{"formula": "Zn7Al", "sg": "Fm-3m", "xc": "DFT (LDA)", "atomic volume [Å^3/atom]": 13.8}
{"formula": "LaCl2I", "sg": "R-3m", "xc": "vdW-DF-cx", "atomic volume [Å^3/atom]": 30.3}
{"formula": "Ta2RuRh", "sg": "Fm-3m", "xc": "SCAN", "atomic volume [Å^3/atom]": 15.6}
{"formula": "In2AlAs2Bi", "sg": "Imm2", "xc": "BEEF-vdW", "atomic volume [Å^3/atom]": 31.3}
{"formula": "BeCdSi2As4", "sg": "I-4", "xc": "PET-OMAD-S (machine-learned potential)", "atomic volume [Å^3/atom]": 21.2}
{"formula": "ordered BaAuAgSn1.5Ge0.5", "sg": "C2", "xc": "PET-OMat-S (machine-learned potential)", "atomic volume [Å^3/atom]": 26.6}
{"formula": "ScLaSi2", "sg": "Amm2", "xc": "DFT-HSE06", "atomic volume [Å^3/atom]": 22.1}
{"formula": "beta-AuSe", "case": "+0.5% axial strain in the [001] direction", "xc": "r2SCAN+D3(BJ)-ATM+SOC", "atomic volume [Å^3/atom]": 23.9, "experiment": "unstrained AuSe (C2/m): volume 23.02 Å³/atom (diffraction)"}
{"formula": "Rh5Ir", "sg": "P4/mmm", "xc": "PET-OMAD-S (machine-learned potential)", "atomic volume [Å^3/atom]": 13.6}
{"formula": "K2PdH6", "sg": "Fm-3m", "xc": "DFT-r2SCAN", "atomic volume [Å^3/atom]": 14.9}
{"formula": "open-framework Si (Si24)", "sg": "Cmcm", "xc": "BEEF-vdW", "atomic volume [Å^3/atom]": 21.9, "experiment": "Si (Fd-3m): volume 20.02 Å³/atom (300 K, diffraction)"}
{"formula": "WNb", "sg": "P21/m", "xc": "AM05", "atomic volume [Å^3/atom]": 16.4}